Computed values

Nb₄AlC₂P (space group P-6m2, No. 187) by PBEsol -> cell volume per atom 13.9 A^3/atom
SrMgZnGe₂ (space group I-4m2, No. 119) by r²SCAN -> cell volume per atom 21.7 A^3/atom
tetragonal rutile SnO₂ by GW (G0W0 from PBEsol) -> calculated widest band gap in the vicinity of the Fermi level 2.652 eV, calculated HOMO-LUMO gap 2.652 eV; vs experiment: band gap 3.6 eV (300 K, optical)
CdH2F4 (space group Fddd) by SevenNet-l3i5 (machine-learned potential) -> cell volume per atom 10.9 A^3/atom
In₅N₃P₂ (space group R3m, No. 160), neutral missing N atom (v_{N}) (site 1 of 3), 30-atom cell by r²SCAN -> DOS within ~0.4 eV of E_F 0.147 states/eV per atom
Sc₈Te (space group P-62m, No. 189) by HSE06 -> DOS within ~0.2 eV of E_F 0.709 states/eV per atom
D019 Co₃Pt, neutral missing Co atom (v_{Co}), 24-atom cell, Pt-rich by r²SCAN+rVV10 -> defect formation enthalpy ΔH_f 1.77 eV
(110) Ag₄SnSb surface (space group P4/mmm, No. 123), 10.5 Å film by HSE06 (remark: doubtful: it includes the strain energy of another functional's geometry) -> surface formation energy 0.33 J/m²
wurtzite-derived Zn₂PN₃ by optB86b-vdW -> calculated widest band gap in the vicinity of the Fermi level 2.729 eV, calculated HOMO-LUMO gap 2.729 eV; vs experiment: optical gap 3.7 eV (at an unstated temperature, by diffuse reflectance spectroscopy, on a powder)
RhNiCuGa, (110) film, about 8 Å thick by LDA (remark: doubtful) -> DOS within ~0.2 eV of E_F 0.741 states/eV per atom
ScAuGa (space group P-62m), Zn substituting for Ga, 16.7% Zn by r²SCAN (remark: doubtful) -> DOS within ~0.4 eV of E_F 0.324 states/eV per atom
Ge₇Si₄C (space group Cm, No. 8), neutral Ge-on-Si antisite (Ge_{Si}) (site 4 of 4), 36-atom cell by PBEsol -> DOS within ~0.4 eV of E_F 0.098 states/eV per atom
BiAsS₃ (space group Pnma, No. 62) by HSE06 -> calculated lowest direct band-gap energy E_dir 1.475 eV
PdAgF₆ (space group P-1, No. 2), substitutional Cl impurity at the F site (Cl_{F}) (site 1 of 6), 1 in 36 by LDA (remark: doubtful: the average over energy may be far from the value at the Fermi level itself, and can even change the other way) -> DOS within ~0.4 eV of E_F 0.597 states/eV per atom
Ti2V4Co5Ir (space group Imm2) by r²SCAN -> E_f -0.33 eV atom⁻¹
(110) Mg₃La₄Y surface (space group P4/mmm, No. 123), 10.9 Å film by r²SCAN -> surface formation energy 0.82 J/m²
(110) Sc₂Cu₂Sn surface (space group Cmmm, No. 65), 11.9 Å film by HSE06 (remark: doubtful: it includes the strain energy of another functional's geometry) -> surface formation energy 1.49 J/m²
La4In2O (space group I4/mmm), (100) surface, 7.3 Å film by HSE03 -> work function Φ 2.68 eV
Zr₃Zn₃N (space group Fd-3m, No. 227), substitutional Ta impurity at the Zr site (Ta_{Zr}), 1 in 12 by PET-OMat-S (machine-learned potential) -> substitutional energy 0.74 eV
CsKIn₂Pb₂ (space group P4mm, No. 99), neutral missing K atom (v_{K}), 24-atom cell, from the pure elements by r²SCAN -> defect formation enthalpy ΔH_f 1.31 eV
As₂SO (space group P-1, No. 2) by LDA -> cell volume per atom 18.0 A^3/atom
CaMg₃Al₈ (space group P3m1, No. 156) by PBEsol -> DOS within ~0.4 eV of E_F 0.436 states/eV per atom
Pd₈ON₁₅ (space group P1, No. 1), far pair by LDA (remark: doubtful: it includes the strain energy of another functional's geometry) -> pair association energy (negative favors association) 0.082 eV
In2Al2NAs3 (space group P-4m2) by PET-OMat-S+D3(BJ) (machine-learned potential) -> cell volume per atom 22.1 A^3/atom